Calculated properties

WS2–WSe2 alloy (30% WSe2) doped with Nb to 10^20.55 cm⁻³ and grown at 1100 °C, anion share 0.8 and a hydrogen partial pressure of 10^0 bar by HSE06 defect energies with mass action (remark: hydrogen from H2 or its compound with the anion, whichever gives it the lower chemical potential) → log₁₀ of the free-hole density nh in cm⁻³ 20.55, log10 of the solid solubility limit in atoms/cm³ 20.74, supersaturation in energy terms -0.129 eV
ThCu2P2 (P-3m1) by r²SCAN → density 7.75 g/cm3, formation energy with respect to competing phases 26 meV atom⁻¹, cohesive energy (E_coh) 4.98 eV per atom
LaPt (Fm-3m) by PBE → heat of formation -1.1 eV per atom; vs experiment: LaPt (Cmcm): formation enthalpy = -199 kJ/mol (298 K, high temperature calorimetry)
PbMgZn3Cl12 (P312) by rev-vdW-DF2 → magnetic moment per atom 0.0 Bohr magnetons per atom
K2Zr11NbTe8 (Cmmm) by r²SCAN → magnetic moment per atom 0.0 Bohr magnetons per atom
Li2SnPoO6 (Pnn2), (010) surface by r2SCAN+rVV10 → ionization potential (semilocal DFT) 8.19 eV, electron affinity (semilocal DFT) 6.54 eV
NiGe2 (Fm-3m), (110) surface, no spin by r2SCAN+rVV10 → work function Φ 4.7 eV
Cu/Ir(111) at +2% strain, 0 °C by VASP (RPBE) → d-band center relative to the Fermi level -2.06 eV, E_exch with layer 2 (minimum) 0.77 eV, stretching frequency ν(M–CO) at the on-top site 401 cm⁻¹, CO* coverage 0.25 ML
SrLaH5 (C2/m) by r²SCAN → density 4.14 g/cm3, formation energy with respect to competing phases 7 meV atom⁻¹, cohesive energy (E_coh) 3.16 eV per atom
Ba3Mo4Ir2P6 (I4/mmm), (001) surface plane by PBE → surface energy γ 0.6 J/m2
LiBe2AlSe4 (Pc) by DD-RSH-CAM with spin-orbit coupling → calculated DD-RSH-CAM Eg(min. direct) − Eg(fundamental) 0.00 eV
Mg-doped GaAs (10^18.85 cm⁻³) grown at 900 °C with an anion share of 0.54 by VASP (PBEsol) → log₁₀ of the free-hole density nh in cm⁻³ 18.85, acceptor level above the valence band maximum 0.0202 eV, supersaturation in energy terms -0.386 eV
Th3Ni3Sb4 (I-43d), (110) surface plane, alternate slab termination, spin-restricted by r2SCAN+rVV10 (remark: may be polar) → surface energy γ 1.7 J/m2
Pt2PdGa (P4/mmm) by r²SCAN → heat of formation -0.5 eV per atom
Pd2B2O (I4/mmm), (001) surface plane by PBE → work function Φ 7.1 eV
Y2Pt2Pb (P4/mbm) by r²SCAN → cell volume per atom 22 Å^3/atom
Sc6WO12 (R-3) by HSE06 → heat of formation -3.4 eV per atom; vs experiment: formation enthalpy = -6577.2 kJ/mol
scrutinyite (PbO2) by HSE06+D3 → heat of formation -0.8 eV per atom; vs experiment: formation enthalpy = -265.95 kJ/mol (α (columbite type))
BaSi (Pnma) by PBE → heat of formation -0.4 eV per atom; vs experiment: BaSi (Cmcm): formation enthalpy = -100.2 kJ/mol (powder, Knudsen effusion vapour pressures)
CsAu2Ge2 (I4/mmm), (103) surface plane by PBE → work function Φ 3.0 eV
V2MoB6 (P6/mmm) by r²SCAN → cell volume per atom 8 Å^3/atom
CaPaRu2 (Fm-3m) by r²SCAN → heat of formation -0.2 eV per atom
Sr3Sn4Se7 (C2) by r²SCAN → heat of formation -1.2 eV per atom
Li3YSb2 (P-3m1) by r²SCAN → magnetic moment per atom 0.0 Bohr magnetons per atom